Computed values

formula & space group & system & functional & remark & result & lab value \\
\hline
Ni$_{3}$CuO$_{6}$ & Cmmm, No. 65 & - & r²SCAN+DMFT at 600 K & - & resistivity change with the assumed scattering rate scaled by 0.1 43 %; paramagnetic DMFT electronic thermal conductivity at 600 K 6.4 W m-1 K-1 & - \\
Tl$_{2}$GeS$_{3}$ & P$\bar{1}$, No. 2 & temperature: 600, carriers: holes, doping: 19 & DFT-r2SCAN & - & AMSET peak σS² along the most favorable axis divided by σS² along the least favorable axis at equal p-type doping and 600 K 6.8; peak p-type ZT at 600 K with an assumed lattice thermal conductivity 0.22; DP constant for holes 1.5 eV; electronic dielectric constant supplied to AMSET 6.9 & - \\
In$_{2}$GeS & I$\bar{4}$2d, No. 122 & temperature: 600, carriers: holes, doping: 19 & phonons at Γ and the response to a field (r²SCAN+rVV10) & - & low-frequency dielectric constant used as input to AMSET 16.8; effective phonon energy for polar optical scattering 32 meV & - \\
Sc3ZrO & Cm & - & r²SCAN, with independent particles & - & extinction coefficient κ of the film at a wavelength of 193 nm 1.30; 193 nm refractive index (RI) of the film 1.38 & - \\
DyCsS$_{2}$ & P6$_{3}$/mmc, No. 194 & - & r²SCAN+rVV10 & - & ρ 5.24 g/cm^3; energy above the convex hull of competing phases -153 meV atom⁻¹ & - \\
Cu$_{5}$Mn$_{3}$ & Cmmm, No. 65 & - & DFT-r2SCAN & - & mean atomic volume 13 A^3/atom & - \\
SiSe2 & I-42d & - & MPB, on r²SCAN with the gap of HSE06 & - & minimum center-to-center spacing of two waveguides at a wavelength of 1310 nm 1317 nm & - \\
Pt$_{2}$Sc$_{3}$ & P4/mbm, No. 127 & - & r²SCAN+rVV10 & - & unscreened plasma frequency along a 2.48 eV; plasma frequency for light polarized along b 2.48 eV; ω$_{p}$ (E ∥ c) 3.35 eV; highest Drude plasma frequency along any direction 3.35 eV & - \\
Sb$_{4}$Te$_{3}$ & R$\bar{3}$m, No. 166 & - & r²SCAN+rVV10 & - & mean atomic volume 32 A^3/atom & volume 31.50 Å³/atom (293 K, diffraction) \\
WBi$_{2}$O$_{6}$ & Aea2, No. 41 & - & DFT-HSE06 & - & ρ 9.12 g/cm^3 & WBi2O6 (Pca21): density 9.5 g/cm³ \\
Ca2Ga2SiO6(OH)2 & I-42m & - & Boltzmann equation in the hybrid HSE06 & - & mode-averaged phonon linewidth normalized by frequency at 300 K with the HSE06 hybrid functional 18.6 % & - \\
Pt$_{3}$Te$_{2}$ & Cmcm, No. 63 & - & r²SCAN+rVV10 & - & enthalpy of formation 0.0 eV/atom & - \\
Sc$_{3}$Ge$_{2}$S & Immm, No. 71 & - & linear response in r²SCAN & - & λ 0.33 & - \\
manganochromite (Cr$_{2}$MnO$_{4}$) & - & - & r²SCAN+U & - & MFP above which phonons contribute half of κ$_{L}$ at 300 K from the Boltzmann transport equation with r²SCAN+U 162.2 nm; relative weight of four-phonon processes in the scattering of heat-conducting phonons at 300 K (r2SCAN+U Boltzmann transport) 3.6 %; Δκ$_{lat}$/κ$_{lat}$ on full isotopic enrichment of every element (r2SCAN+U, 300 K) 0.78 % & - \\
InNa$_{3}$O$_{3}$ & P$\bar{1}$, No. 2 & - & DFT-HSE06 & - & calculated band gap 3.0 eV & - \\
DySrBaSbO$_{6}$ & F$\bar{4}$3m, No. 216 & - & DFT-r2SCAN & - & mean atomic volume 15 A^3/atom & - \\
Sc$_{3}$Sb$_{2}$Se & Immm, No. 71 & - & DFT-r2SCAN & - & spin polarization of the current (negative for minority spin) 0.00 %; minimum plasma energy ħω_p over all directions 3.53 eV; highest Drude plasma frequency along any direction 3.81 eV; ρ$_{0λ}$ 22.2 10⁻¹⁶ Ω m²; ρλ figure of merit along the optimum axis 21.0 10⁻¹⁶ Ω m²; ρλ along the worst axis 23.0 10⁻¹⁶ Ω m² & - \\
W$_{2}$GdRbO$_{8}$ & C2/c, No. 15 & - & r²SCAN+U & - & ρ 7.51 g/cm^3; energy above the convex hull of competing phases -42 meV atom⁻¹ & - \\
CrAg$_{2}$F$_{8}$ & P$\bar{1}$, No. 2 & - & DFT-HSE06 & relaxed again into space group C2/m & highest zone-centre vibrational wavenumber from HSE06, excluding the LO shift 667 cm-1; IR intensity of the strongest mode (HSE06) 1438 km/mol per formula unit; total IR intensity per unit volume (HSE06) 33.61 km/mol per Å³; fraction of the total IR intensity in the strongest line (HSE06) 29 % & - \\
Mn$_{3}$Rb$_{2}$O$_{4}$ & Ibam, No. 72 & (123)-oriented surface & DFT-r2SCAN & - & specific surface energy 0.5 J/m² & - \\
HgCa$_{3}$O$_{4}$ & Pmmn, No. 59 & - & r²SCAN+rVV10 & - & total magnetic moment per atom 0.0 Bohr magnetons per atom & - \\
AlPd$_{14}$Si & P4/mmm, No. 123 & - & DFT-r2SCAN & - & modulus of rigidity 31 GPa; E 88 GPa & - \\
SnCu$_{2}$BaS$_{4}$ & P3$_{1}$21, No. 152 & - & DFT-r2SCAN & - & lattice contribution to the thermal conductivity along a at 300 K (Boltzmann transport, r2SCAN functional) 1.90 W m-1 K-1; lattice thermal cond. κ$_{latt}$ ∥ b (T = 300 K, r2SCAN, Boltzmann eq.) 1.90 W m-1 K-1; c-axis lattice thermal conductivity at 300 K from the Boltzmann transport equation with r2SCAN 1.82 W m-1 K-1; mean free path above which phonons carry half of the heat at 300 K (Boltzmann transport, r²SCAN) 69.6 nm; average lattice thermal conductivity κ$_{L}$ at 300 K without isotope scattering (Boltzmann transport equation, r2SCAN) 1.87 W m-1 K-1; four-phonon scattering rate of heat-carrying phonons normalized to their total rate at 300 K (Boltzmann equation, r2SCAN functional) 8.3 % & - \\
Ti6C5 & C2/m & - & phonons alone in r²SCAN, at 300 K & - & electron MFP at 300 K (r²SCAN, incl. SOC correction if any) 12.2 nm; phonon-limited electrical resistivity at 300 K (r2SCAN, including any spin-orbit correction) 16.21 μΩ·cm & - \\
ScZnKTe$_{3}$ & Cmcm, No. 63 & (130)-oriented surface & r²SCAN+rVV10 & - & specific surface energy 0.4 J/m² & - \\
CaLa2Ru6P6 & Immm & - & linear response in r²SCAN & - & λ 0.56 & - \\
La4Al3O10 & I4/mmm & wavelength: 555, thickness: 200 & DFT-PBEsol & - & smallest principal plasma frequency ħω_p 0.73 eV; ω$_{p}$,mid/ω$_{p}$,max (principal values) 1; reflectivity at 555 nm 13 %; negative of the ratio of the real to the imaginary part of the permittivity at 555 nm 0.00; L* 42.2; red–green coordinate a* -4 & - \\
Ho$_{2}$C$_{2}$Te & C2/c, No. 15 & temperature: 300, mass of: Ho, mass: 232.0 & Boltzmann equation in r²SCAN, with Ho's mass set to 232 & without scattering by electrons; metallic, and in good metals electrons carry most of the heat; the lattice part leaves out scattering by electrons, so may be too high & r2SCAN lattice thermal conductivity κ$_{lat}$ in the b direction at 300 K from the Boltzmann transport equation with one element's mass altered 1.52 W m-1 K-1; phonon thermal conductivity in the c direction at 300 K from the BTE with r2SCAN force constants and one element assigned a different mass 1.90 W m-1 K-1 & - \\
ZnIn2SnP4 & I-42m & - & DFT-r2SCAN & - & modulus of rigidity 38 GPa; E 97 GPa & - \\
Zr3In & Pm-3m & (211) surface & r²SCAN+rVV10 & - & specific surface energy 2.0 J/m² & - \\
Y$_{5}$Te$_{8}$ & C2/m, No. 12 & (20$\bar{1}$)-oriented surface & r²SCAN+rVV10 & - & specific surface energy 0.5 J/m² & - \\
Ca$_{2}$BiO$_{6}$As & Cmc2$_{1}$, No. 36 & - & DFT-r2SCAN & - & bulk modulus K 71 GPa & - \\